compound  symmetry  case  theory  remark  electron affinity [eV]  expt.
W2MoS3Se3  Cm  sheet, layer count 2  PBE+D3(BJ)  doubtful  3.65  -
SnO2 (tin oxide)  P3121  (0001) facet, slab thickness = 6.3 Å  DFT (PBEsol)  -  6.37  SnO2 (P42/mnm): electron affinity 4.8 eV
intermetallic K4PtPd  R-3m  (11-20) facet, slab thickness = 8.0 Å  HSE06@PBE  -  2.25  -
Pb4SO3  -  sheet  DFT (PBEsol)  -  2.76  -
Si  -  (111) facet, d_slab = 15.7 Å, hydrogen termination  PBE0@PBE  -  3.25  -
tetragonal zircon BiVO4  I41/amd  (110) surface, 10.3 Å film  HSEsol  -  4.89  -
In5GaTe4Se2  -  sheet  HSE06@PBE  -  3.62  -
In2PAs  R3m  (11-20) surface, 6.3 Å film  r2SCAN meta-GGA  -  4.52  -
ferroelectric orthorhombic HfO2  -  (100) facet, slab thickness = 5.2 Å  HSE06@PBE  doubtful: a label or description may not fit the structure that was computed  2.73  HfO2 (phase not stated): electron affinity 2.5 eV
BiSbS3  R3m  sheet, 1 ML  DFT-LDA  -  5.56  -
CdHgS2  Pca21  (100) surface, 7.2 Å film  DFT (PBE)  -  4.45  -
2H-SnS2  P-3m1  sheet, 2 layers  PBE+D3(BJ)  -  5.26  SnS2 (P-3m1): electron affinity 4.16 eV (single crystal, 300 K, slight surface contamination, possible band bending, XPS and IPES)
Mg3SSe2  P3m1  (11-20) surface, 6.2 Å film  DFT (PBE)  -  3.26  -
ordered Zr0.5Ti0.5O2  P2/c  (001) facet, slab thickness = 10.3 Å  DFT-LDA  -  4.11  -
GaP (gallium phosphide)  -  (110) facet, slab thickness = 13.6 Å  r2SCAN meta-GGA  -  4.31  electron affinity 3.74 eV ((110) face, photoemission ionisation energy less the band gap)
InCr3O4Cl4  -  sheet  DFT (PBE)  doubtful  4.77  -